First-principles data

formula	space group	measured	method	remark	formation energy [eV/atom]
Ag3CuNi4Co4Al4	Immm	-	hybrid DFT (HSE06)	doubtful: it relaxed to a cell whose proportions differ from the given one's by over 8%	-0.16
CaCs2I4	I4/mmm	-	DFT (PBEsol)	-	-1.78
Ce2Si7	Cmmm	-	r2SCAN+SOC	doubtful: it includes the strain energy of another functional's geometry	-0.30
ordered Zr0.5Ti0.5O2	Cm	ZrTiO4 (alloy, Pbcn): formation enthalpy = -2024 kJ/mol, or -3.496 eV/atom (298.15 K, oxide-melt solution calorimetry)	hybrid DFT (HSE06)	-	-3.40
Cu2GeSe3	Cmc21	Cu2GeSe3 (Cc): formation enthalpy = -0.3004 eV/atom (powder, 298 K, EMF with a solid Cu+ electrolyte)	rSCAN	doubtful: it includes the strain energy of another functional's geometry	-0.28
ZrTeS4	P2/m	-	r2SCAN+rVV10	-	-0.93
PtPdMg4H8	Cmmm	-	DFT-LDA	doubtful: it includes the strain energy of another functional's geometry	-0.42
W3Ta5	Im-3m	-	RPA@r2SCAN	-	-0.05
AlCu2Ni	P4/mmm	-	r2SCAN+rVV10	-	-0.28
B4AlSbP2As2	Imm2	-	PET-MAD-S 1.6 (machine-learned potential)	-	-0.08
Ba2LaAu	P4mm	-	WC	doubtful: it includes the strain energy of another functional's geometry	-0.22
benitoite-type BaSi4O9	-	-	MACE-MPA-0+D3(BJ) (machine-learned potential)	-	-3.08
Ru2SrGe2	I4/mmm	-	WC	doubtful: it includes the strain energy of another functional's geometry	-0.48
AgAuLaGe2	I-4m2	-	PBEsol+D3(BJ)	doubtful: it includes the strain energy of another functional's geometry	-0.61
Ni4Rh5	I4/mmm	-	hybrid DFT (HSE06)	doubtful: it includes the strain energy of another functional's geometry	-0.08
ordered Sn1.5Ge0.5O3	R3	-	MACE-MPA-0 (machine-learned potential)	doubtful: it includes the strain energy of another functional's geometry	-1.58